Computed values

PBE0@PBE gives the (10-10) facet of C2SiZr (P6_3mc, no. 186) (14.2 Å film) an ionization energy of 3.85 eV.

PET-OMAD-S (machine-learned potential) gives AgSe2Te (I4/mmm, no. 139) a bulk modulus of 65 GPa.

As measured, ZrSiO4 (I41/a) has a = 4.776, c = 10.62 Å (diffraction). PBEsol gives reidite (zirconium(IV) silicate) (I4_1/a, no. 88) a lattice constant a of 4.734 Å and a lattice constant c of 10.46 Å.

PBEsol predicts that vanadium replacing titanium in Ge2Si2TiW (F222, no. 22) (25% V) has a lattice constant a of 4.708 Å, a lattice constant b of 8.360 Å, a lattice constant c of 8.665 Å, a mean distance from the doped site to its 14 nearest neighbours of 2.835 Å and a change in volume per atom of -0.811 %.